Simulation summary

DFT-r2SCAN predicts that U4P5S3 (I4mm) has a formation enthalpy of -1.37 eV/atom.

r2SCAN+U+rVV10 predicts that hexagonal LiVCl3 (P6_322) has a formation enthalpy of -1.77 eV/atom.

DFT-r2SCAN gives tetragonal PaGe2Si (P4/mmm) a formation enthalpy of -0.37 eV/atom.

DFT-PBE gives Mn4RuPt3 (I4/mmm) a formation enthalpy of -0.32 eV/atom.

DFT-PBE gives monoclinic Li4CuAlS4 (P2_1) a formation enthalpy of -1.14 eV/atom.

As measured, ZnTiO3 (R-3) has a formation enthalpy of -309.1 kcal/mol, or -2.681 eV/atom (298 K). DFT-PBE gives LiNbO3-type zinc metatitanate a formation enthalpy of -2.35 eV/atom.

DFT-PBE predicts that tetragonal AlSi7 (I-42m) has a formation enthalpy of 0.12 eV/atom.

r2SCAN+U predicts that monoclinic MnCrO3 (Cc) has a formation enthalpy of -2.16 eV/atom.

r2SCAN+rVV10 gives orthorhombic La2CuSbS5 (Ima2) a formation enthalpy of -1.57 eV/atom.

r2SCAN+rVV10 predicts that tetragonal Zn2TeS (P-4m2) has a formation enthalpy of -0.69 eV/atom.

As measured, KFeO2 (Pbca) has a formation enthalpy of -691 kJ/mol (298 K, thermochemical tables). r2SCAN+U predicts that orthorhombic potassium ferrite (Cmcm) has a formation enthalpy of -1.79 eV/atom.

r2SCAN+U gives Ag3U4O13 (Amm2) a formation enthalpy of -2.50 eV/atom.